{"formula": "Hf2ZrS5Te", "sg": "P3m1", "case": "+2.4% biaxial strain in the (0001) plane", "xc": "DFT-LDA", "remark": "doubtful", "electronic DOS in a window of about ±0.2 eV centered on the Fermi energy [states/eV per atom]": 0.129}
{"formula": "GaN4Sc2Y", "sg": "I4/mmm, no. 139", "case": "(100) biaxial strain, ε = -1%", "xc": "SevenNet-l3i5 (machine-learned potential)", "E(ε) − E(0) [meV per atom]": 3.160, "mean in-plane normal stress in the tension-positive convention [GPa]": -4.298}
{"formula": "calcite CaCO3", "sg": "R-3c", "experiment": "electronic permittivity 2.17 (along c, infrared reflectance), refractive index 1.58 (powder, average over orientations), size of the birefringence 0.172 (chalk pigment)", "xc": "GGA-PBEsol", "min. optical phonon freq. at Γ (imag. as negative) [cm⁻¹]": 99.55, "mean electronic dielectric constant ε_∞": 2.796, "polarization-averaged long-wavelength refractive index": 1.672, "birefringence (n_e − n_o)": -0.190}
{"formula": "Al2BaO6Sn", "sg": "R32, no. 155", "case": "under 7.5 GPa pressure", "xc": "rigid-ion Morse (force field)", "cell volume per atom [A^3/atom]": 10.6}
{"formula": "AlGaN2", "sg": "Pmn2_1, no. 31", "case": "under 4 GPa pressure", "xc": "GGA-PBEsol", "remark": "without LO-TO splitting", "highest phonon wavenumber at q = 0 (without LO–TO splitting) [cm⁻¹]": 732}
{"formula": "MnRb2Te2", "sg": "Ibam, no. 72", "case": "(001) biaxial strain, ε = -2.25%", "experiment": "unstrained MnRb2Te2 (Ibam): volume 39.08 Å³/atom (diffraction)", "xc": "GGA-PBEsol", "cell volume per atom [A^3/atom]": 37.1}
{"formula": "zincblende gallium(III) nitride", "experiment": "band gap 3.3 eV (zincblende, 0 K)", "xc": "DFT-LDA", "computed band gap [eV]": 1.72}
{"formula": "GeSn", "sg": "P6_3/mmc, no. 194", "xc": "GGA-PBE", "cell volume per atom [A^3/atom]": 25.1}
{"formula": "rock-salt ZrC", "sg": "Fm-3m", "experiment": "bulk modulus 209 GPa (ultrasonic)", "xc": "GGA-PBEsol", "compression modulus [GPa]": 237}
{"formula": "3R-WS2", "sg": "R3m", "case": "at 1 GPa", "experiment": "WS2 (R3m) at ambient pressure: volume 17.74 Å³/atom (diffraction)", "xc": "DFT-LDA", "cell volume per atom [A^3/atom]": 16.8}
{"formula": "rutile germanium oxide", "experiment": "volume 9.23 Å³/atom (diffraction)", "xc": "LAK", "cell volume per atom [A^3/atom]": 9.6}
{"formula": "bismuth selenide iodide (BiSeI)", "sg": "Pnma, no. 62", "xc": "DFT-LDA", "remark": "doubtful", "direction-averaged hole mass m_h (harmonic mean) [m₀]": 0.541}
{"formula": "HfNbN2", "sg": "P4/mmm", "case": "+2% uniaxial strain along [100]", "xc": "PET-OMat-S (machine-learned potential)", "E(ε) − E(0) [meV per atom]": 3.459, "σ (uniaxial, tension positive) [GPa]": 4.841}
{"formula": "AsBiK2S6Sn", "sg": "P3, no. 143", "xc": "MS2", "remark": "doubtful: it includes the strain energy of another functional's geometry", "E_form [eV atom⁻¹]": -0.71}
{"formula": "Ag2CuSn", "sg": "Pmn2_1, no. 31", "xc": "SevenNet-0 (machine-learned potential)", "compression modulus [GPa]": 87}
{"formula": "NbFe6Ge6", "sg": "P6/mmm", "xc": "GGA-PBE", "magnetization M [μ_B/atom]": 0.00}